Q: What does LDA give for Hf3SnO8 (P-43m, no. 215) (at p = 10 GPa)?
A: The electron band mass is 0.99 m_e.

Q: What does PET-MAD-S 1.6+D3(BJ) (machine-learned potential) give for CdI2-type platinic oxide?
A: The frequency of the lowest Γ-point optical mode (negative values denote imaginary frequencies) is 497.3 cm-1.

Q: What does HSE06 give for HgMg5Se2Te4 (P3m1, no. 156)?
A: The computed smallest direct gap is 1.404 eV.

Q: What does PBE give for strontium hafnium oxide (Imma, no. 74)?
A: The volume per atom is 14.0 Å3/atom.

Q: What does PET-OMat-S (machine-learned potential) give for IrCoNiAl (F-43m, no. 216)?
A: The formation energy is -0.31 eV atom⁻¹.

Task: estimate the PBE result for CdAlGaS4 (I-4) (-3% biaxial strain in the (110) plane).
Answer: computed E_gap 2.34 eV

Q: What does PBEsol give for Sr2CaTeO6 (C2/m, no. 12)?
A: The volume per atom is 13.9 Å3/atom.
When Sr2CaTeO6 (P21/c) is measured, the volume is 13.91 Å³/atom (diffraction).

Q: What does AM05 give for SrGeN2 (P4/nmm, no. 129) (remark: doubtful)?
A: The DOS near EF (about ±0.2 eV) is 0.190 states/eV per atom.

Task: estimate the r2SCAN result for InPS4 (I-4, no. 82) (uniaxial strain ε = +3% along [001]).
Answer: computed smallest direct gap 2.942 eV
In experiments on unstrained InPS4 (I-4), the band gap is 3.44 eV.

Task: estimate the PBEsol result for B2NP (R3m, no. 160) (biaxial ε∥ = +1.6%, (11-20) plane) (remark: without LO-TO splitting).
Answer: highest-frequency Γ mode without LO–TO splitting 945 cm-1

Q: What does LDA give for MoSSe (P3m1, no. 156) (biaxial ε∥ = +1.5%, (0001) plane)?
A: The computed smallest direct gap is 0.733 eV.

Q: What does PBE+D3(BJ) give for HfReS2Se2 (P-6m2, no. 187)?
A: The formation energy is -0.69 eV atom⁻¹.

Task: estimate the PBEsol result for ScBN2 (Cm, no. 8) (biaxial ε∥ = +1.6%, (100) plane).
Answer: maximum distance from N to its first-shell neighbors 2.346 Å and strain along the (100) plane normal -0.935 %

Task: estimate the revPBE result for ditantalum pentoxide (Cmmm, no. 65).
Answer: computed E_gap 2.23 eV
When Ta2O5 (Amm2) is measured, the band gap is 4.0 eV (powder, diffuse reflectance).

Task: estimate the SevenNet-0 (machine-learned potential) result for α-quartz germanium(IV) oxide (uniaxial strain ε = +1.5% along [1-100]).
Answer: volume per atom 14.4 Å3/atom
Measurements on unstrained GeO2 (P3121) find a volume of 13.54 Å³/atom (298 K, diffraction).

Task: estimate the LDA result for 4H-carborundum (+2.4% strain along the [1-100] axis, no transverse cell relaxation).
Answer: directionally averaged hole effective mass (harmonic mean) 0.595 m_e
In experiments on unstrained SiC (4H, P63mc), the hole mass is 1 m_e (300 K).

Task: estimate the PET-OMAD-S (machine-learned potential) result for HfGeN2 (P4/mmm, no. 123).
Answer: Voigt–Reuss–Hill shear modulus 97.41 GPa, Young's modulus (Voigt–Reuss–Hill average) 253.8 GPa, elastic stiffness constant C11 373.7 GPa, elastic stiffness constant C12 131.2 GPa, elastic stiffness constant C13 124.5 GPa and elastic stiffness constant C33 423.2 GPa

Task: estimate the r2SCAN result for ordered Ni2Si0.25Ge0.75 (P-6m2, no. 187) (at p = 12 GPa).
Answer: computed E_gap 0.00 eV

Q: What does r2SCAN give for YCoGa5 (P4/mmm, no. 123)?
A: The volume per atom is 16.9 Å3/atom.

Task: estimate the PBEsol result for cubic monostrontium ruthenate (Pm-3m, no. 221) (at p = 7.5 GPa).
Answer: DOS near EF (about ±0.2 eV) 0.602 states/eV per atom, spin polarisation near the Fermi level 8.87 % and maximum local spin moment 0.872 Bohr magnetons
In experiments on SrRuO3 (perovskite, Pnma) at ambient pressure, the ordered moment is 1.4 μB (for Ru, neutron diffraction).

Task: estimate the PBEsol result for aluminum orthotantalate (P-4m2, no. 115) (at p = 4.5 GPa).
Answer: volume per atom 9.6 Å3/atom
In experiments on AlTaO4 (C2/m) at ambient pressure, the volume is 11.73 Å³/atom (diffraction).

Task: estimate the PBE result for Sc2InN3 (Immm, no. 71).
Answer: volume per atom 12.1 Å3/atom

Q: What does PBEsol give for Cs4Au6S5 (P31m, no. 157) (uniaxial strain ε = +0.5% along [0001])?
A: The frequency of the lowest Γ-point optical mode (negative values denote imaginary frequencies) is 21.54 cm-1, the average electronic part of the relative permittivity is 4.593, the directionally averaged long-wavelength refractive index is 2.143 and the birefringence (ne − no) is -0.282.

Q: What does LDA give for Cu2Al2SSe3 (C2, no. 5)?
A: The Al-site bond length averaged over the 4 nearest neighbours is 2.360 Å.

Q: What does PBE give for NdBi2O4Br (P4/mmm, no. 123)?
A: The formation energy is -1.97 eV atom⁻¹.

Q: What does revPBE give for TaZrCN (Pmm2, no. 25) (at p = 4 GPa)?
A: The DOS near EF (about ±0.2 eV) is 0.771 states/eV per atom and the average Fermi velocity is 3.032 10⁵ m/s.

Q: What does PBE give for Ca2Zn3Si (R-3m, no. 166)?
A: The volume per atom is 19.7 Å3/atom.

Q: What does PBE+U give for brownmillerite-type Ca2MnAlO5?
A: The a-axis length is 14.89 Å, the unit-cell parameter b is 5.593 Å and the lattice parameter c is 5.335 Å.
Measurements on it find a = 15.005, b = 5.471, c = 5.243 Å (powder XRD, on the paper's own axes).

Q: What does HSE06 give for BaPbSn2O6 (Amm2)?
A: The computed smallest direct gap is 3.398 eV.

Q: What does PBEsol give for a nanosheet of MoReS4 (uniaxial ε = +0.5% along the shortest lattice translation)?
A: The work function Φ is 4.50 eV.

Q: What does GW (G0W0@PBE) give for Mo4S4Se3Te (Pm, no. 6)?
A: The computed smallest direct gap is 1.462 eV.

Q: What does PBEsol give for a sheet of In2GaSe2S (+0.75% uniaxial strain along a shortest lattice vector)?
A: The transverse in-plane strain ε_trans is -0.210 %.